Calculated properties

Sc4IrPt2Zn (space group R-3m) was studied in PET-OMAD-S (machine-learned potential), where its average volume per atom equals 17 Å³/atom.
Within HSEsol, intermetallic TiNiAl<sub>6</sub> (space group C2) (-1.6% axial strain in the [100] direction) is found to have an average volume per atom of 14 Å³/atom.
intermetallic Rh<sub>2</sub>CoPtAl<sub>4</sub> (space group R-3m) ((0001) biaxial strain, ε = +1%) was studied in r²SCAN (remark: doubtful), where its average volume per atom equals 13 Å³/atom.
Within PBEsol+DMFT, intermetallic MnIrCuZn (space group F-43m) (remark: not the ground state) is found to have a largest long-lived d-shell local moment in the paramagnetic state of 3.500 Bohr magnetons and a maximum equal-time d-shell moment of 3.660 Bohr magnetons.
the tantalum vanadium cobalt germanide TaV<sub>3</sub>Co<sub>4</sub>Ge<sub>4</sub> (space group Cc) was studied in MACE-MPA-0 (machine-learned potential), where its Voigt–Reuss–Hill shear modulus equals 69.89 GPa, its VRH-averaged elastic modulus E equals 187.5 GPa, its maximum zone-centre vibrational frequency of the computational cell equals 308.8 1/cm, its relative energy E<sub>rel</sub> (reference: Pm ordering) equals 0.738 meV/atom, its Hill-averaged Poisson ratio equals 0.342 and its longitudinal wave speed c<sub>L</sub> in a polycrystal equals 5.691 km/s.
AgCu (space group P4/mmm) was studied in RPA@PBEsol (remark: doubtful: it includes the strain energy of another functional's geometry), where its ΔE<sub>f</sub> equals 0.1 eV atom⁻¹.
orthorhombic bismuth selenide (space group Pnma) was studied in r2SCAN+D4, where its theoretical bandgap energy equals 1.3 eV. In experiments on Bi2Se3 (rhombohedral tetradymite, R-3m), the band gap is 0.22 eV (10 K, luminescence).
intermetallic Ta<sub>2</sub>Ru<sub>2</sub>Al (space group P4/mbm) was studied in TASK, where its average DOS within approximately ±0.2 eV of the Fermi level equals 0.620 states/eV per atom.